Simulation summary

According to DFT-PBE, zinc-blende AlAs [F-43m] has a cell volume per atom of 23.6 Å3/atom. In the lab, AlAs (F-43m) shows a volume of 22.67 Å³/atom (diffraction).
At the CHGNet 0.3.0 (machine-learned potential) level, NiCo3Si8 [Cmmm] (+0.8% biaxial strain in the (010) plane) shows a cell volume per atom of 13.0 Å3/atom.
At the HSE06@PBE level, In2GaAlO6 [R3] (at 6 GPa) shows a calculated minimum direct energy gap of 4.171 eV.
At the SevenNet-l3i5 (machine-learned potential) level, ordered HgS$_{0.5}$Se$_{0.5}$ [P4/nmm] shows a ΔH$_{f}$ of -0.01 eV atom⁻¹.
According to DFT-PBE, ordered Si$_{0.5}$Ge$_{0.5}$ [Pm] (biaxially strained by +2% in the (001) plane, cell otherwise fixed) (remark: doubtful) has a strain energy E$_{s}$ of 10.19 meV per atom.
According to DFT-PBEsol, Li2NbBiO6 [R3] has a lattice parameter along the a axis of 5.346 angstrom, a cell parameter along the c axis of 14.29 angstrom, a mass per unit volume of 5.800 g cm⁻³ and a mean NN distance of 2.015 angstrom.
According to DFT-r2SCAN, Hf$_{3}$Ge$_{2}$ [P4/mbm] (-2% biaxial strain parallel to (110)) has a cell volume per atom of 18.3 Å3/atom.
According to GLLB-SC, ordered CdS$_{0.75}$Se$_{0.25}$ [P$\bar{4}$3m] (+2% uniaxial strain parallel to [110]) has a direction-averaged hole mass m$_{h}$ (harmonic mean) of 0.345 mₑ.